First-principles data

Compound, Space group, Case, Theory, Remark, Result, experiment
ThReB4, Cmmm, -1% biaxial strain in the (001) plane, r²SCAN, -, volume per atom 11.0 Å^3/atom, -
indium(II) sulfide, -, atomically thin sheet, HSE06@PBE, -, E_vac − E_VBM 6.86 eV, -
Si2YZn2, P-3m1, -, GGA-PBE, -, D(EF) 0.374 states/eV per atom, -
Ag3Co, Imm2, -, DFT-LDA, -, net magnetic moment μ 0.39 μ_B/atom, -
SiGe, P-6m2, -1% biaxial strain in the (10-10) plane, GGA-PBEsol, -, volume per atom 21.1 Å^3/atom, -
GeSnTe4, -, atomically thin sheet, GGA-PBEsol, without LO-TO splitting, highest optical phonon frequency at Γ 179 1/cm, -
AuBiBr6Cs2, P4/mmm, at 1 GPa, GGA-PBEsol, doubtful, DOS within ~0.2 eV of EF 0.149 states/eV per atom, -
HfN3TiZr, P3m1, +1.5% biaxial strain in the (0001) plane, MS2, -, calculated electronic band gap 0.00 eV, -
Mg2YTaO6, P4/mmm, -, SevenNet-l3i5 (machine-learned potential), without LO-TO splitting, highest optical phonon frequency at Γ 804 1/cm, -
elemental silicon-XII, -, -, SCC-DFTB (tight binding), -, volume per atom 18.2 Å^3/atom, "Si (Fd-3m): volume = 20.02 Å³/atom (298 K, diffraction)"
RbLaAl2Ge2, Pmm2, -, GGA-PBE, -, mass density 4.413 g/cm³; nearest-neighbor distance averaged over all atoms 2.797 Å; lattice parameter a 4.343 Å; b-axis lattice constant 4.851 Å; lattice parameter c 7.566 Å; mean distance d_avg of the 12 nearest atoms from the Rb site 3.518 Å, -
Rb4Au7Sn2, R-3m, +0.75% uniaxial strain along [0001], r2SCAN+D3(BJ), -, DOS within ~0.4 eV of EF 0.244 states/eV per atom, -
LaBiAl2O6, Imm2, -, GGA-PBE, -, ΔHf -2.65 eV/atom, -
PtS4Sn, C2/m, "+3% biaxial strain in the (001) plane, other dimensions held", GW (G0W0 from PBE), -, calculated smallest valence-to-conduction band gap at the same k-point 1.953 eV, -
Sr3Zr2SnO9, P4/mmm, -, GGA-PBE, -, ΔHf -2.92 eV/atom, -
Pb2SSe, P4/mmm, -2% uniaxial strain along [001], GGA-PBEsol, -, mean ε_trans 0.188 %, -
nitrate of soda, R3m, on the lattice of AgNO3, revTPSS, -, calculated smallest valence-to-conduction band gap at the same k-point 2.916 eV, -
low kalsilite (AlKO4Si), -, -1% biaxial strain in the (0001) plane, GGA-PBEsol, -, strain perpendicular to the (0001) plane 0.320 %, -
Bi2Se, P-3m1, -0.5% biaxial strain in the (0001) plane, r2SCAN+D3(BJ), -, volume per atom 30.7 Å^3/atom, -
rutile germanium(IV) oxide, P4_2/mnm, -, GGA-PBE, -, lattice parameter a 4.485 Å; lattice parameter c 2.905 Å; mass density 5.945 g/cm³; nearest-neighbor distance averaged over all atoms 1.899 Å, "a = 4.396 Å (298 K, X-ray powder diffraction), density = 6.239 g/cm³ (tetragonal, 298 K)"
rock-salt scandium monophosphide, Fm-3m, -, GGA-PBE, -, volume per atom 18.7 Å^3/atom, volume = 18.74 Å³/atom (diffraction)
GeMoSi3V, Amm2, -, LDA (VWN), -, calculated electronic band gap 0.00 eV, -
AlB3N2P2, P3m1, -, GGA-PBE, -, volume per atom 10.4 Å^3/atom, -
AlCuIr, F-43m, -, MS2, -, calculated electronic band gap 0.00 eV, -